With r²SCAN, we obtain for K2VF5 (C2/m) a magnetization M of 0.0 μB/atom.
Calculations on trigonal CrNbTiN3 (P-3m1) (ordering with P-3m1 symmetry, 33% of pairs unlike) with DFT-LDA yield a magnetization M of 0.3 μB/atom.
Calculations on LaCrO3 (Pnma) (on the lattice of YCrO3) with GGA-PBE yield a magnetization M of 0.6 μB/atom.
With TPSS, we obtain for a sheet of NiF2 a magnetization M of 0.7 μB/atom.
With PBE+U, we obtain for monoclinic MnK3Ge2O7 (C2/c) a magnetization M of 0.3 μB/atom.
With GGA-PBEsol, we obtain for monoclinic VNb2WO8 (Pm) ([100] axis strained uniaxially by +3%) (remark: doubtful) a magnetization M of 0.1 μB/atom.
With GGA-PBEsol, we obtain for NiFe (R-3m) (+1% biaxial strain in the (0001) plane) a magnetization M of 1.6 μB/atom. Experimentally, unstrained Fe0.5Ni0.5 (alloy, Fm-3m) has a saturation moment per atom of 1.69 μB (experimental value quoted from Swartzendruber et al.).
Calculations on Co3Sn2S2 (R-3m) (-2% biaxial strain in the (11-20) plane) with GGA-PBEsol yield a magnetization M of 0.1 μB/atom. In the lab, unstrained Co3Sn2S2 (R-3m) shows a saturation moment per atom of 0.1412 μB (single crystal, 50 K, saturation magnetisation from M-H loop).
With r²SCAN, we obtain for trigonal SnVSe4 (P-3m1) ([11-20] axis strained uniaxially by +1.5%) a magnetization M of 0.2 μB/atom.
With DFT-LDA, we obtain for FeTaSe4 (P-6m2) a magnetization M of 0.2 μB/atom.
Calculations on trigonal VHfSe4 (P-3m1) with DFT-LDA yield a magnetization M of 0.2 μB/atom.
Calculations on orthorhombic FeHfP (Pnma) with GGA-PBE yield a magnetization M of 0.0 μB/atom.